- MgScS2 in P-3m1, no. 164: r2SCAN volume 18 Å³/atom
- TlPrHgTe3 in Cmcm, no. 63: r2SCAN+rVV10 volume 34 Å³/atom
- Cu2MgSiS4 in Cmcm: r2SCAN volume 19 Å³/atom; vs measured: Cu2MgSiS4 (Pmn21): volume 18.83 Å³/atom (293 K, diffraction)
- TaNiP in P-62m, no. 189: r2SCAN volume 13 Å³/atom
- Ba2PbCeO6 in I4/m, no. 87: r2SCAN volume 16 Å³/atom
- LaFeTcO6 in P1: r2SCAN volume 13 Å³/atom
- La3BiO6 in P3m1, no. 156: r2SCAN volume 16 Å³/atom
- Co2F5 in Immm, no. 71: r2SCAN+U volume 13 Å³/atom
- NbOBr2 in C2, no. 5: PBE volume 27 Å³/atom
- YCo2 in P6/mmm, no. 191: r2SCAN volume 18 Å³/atom; vs measured: YCo2 (Fd-3m): volume 15.65 Å³/atom (diffraction)
- CsSbO2 in C2/c, no. 15: r2SCAN volume 24 Å³/atom
- Li3FeH5 in Imm2: r2SCAN volume 8 Å³/atom
- Li3Mn2SnP in P4mm, no. 99: r2SCAN volume 17 Å³/atom
- ScTi2Se4 in C2/m, no. 12: r2SCAN volume 21 Å³/atom
- K2AgAuCl6 in C2/m, no. 12: r2SCAN+rVV10 volume 27 Å³/atom
- KZn2(BO3)Cl2 in R32, no. 155: r2SCAN+rVV10 volume 20 Å³/atom
- TaMoO4 in P2_1/c, no. 14: r2SCAN+U volume 12 Å³/atom
- La2GaGe2 in Amm2, no. 38: r2SCAN volume 25 Å³/atom
- CaAlO(BO3) in P-6: r2SCAN volume 11 Å³/atom; vs measured: CaAlO(BO3) (Ccc2): volume 12.89 Å³/atom (diffraction)
- Fe3V5O12 in P1, no. 1: r2SCAN+U volume 10 Å³/atom
- Y3Fe2Mo2O13 in P1: r2SCAN+U volume 13 Å³/atom
- VBrF2 in I4_1/amd, no. 141: r2SCAN+U+rVV10 volume 20 Å³/atom
- LiTlO2 in P3m1, no. 156: r2SCAN volume 13 Å³/atom
- MgTa3C4 in R-3m, no. 166: r2SCAN volume 11 Å³/atom
- ClF5 in I4: r2SCAN+rVV10 volume 13 Å³/atom
- PbCu2S2 in I4/mmm, no. 139: HSEsol volume 17 Å³/atom
- NaSrSb in Pnma: r2SCAN volume 32 Å³/atom
- AgCrSi2O6 in C2/c, no. 15: r2SCAN volume 11 Å³/atom
- EuB2O3F2 in Pnc2: r2SCAN+rVV10 volume 10 Å³/atom
- NpIn3 in Pm-3m, no. 221: r2SCAN volume 25 Å³/atom
- Y2CuAgSb4 in I-42m, no spin: r2SCAN volume 24 Å³/atom
- Nb2ReRu in Fm-3m, no. 225: PBE volume 16 Å³/atom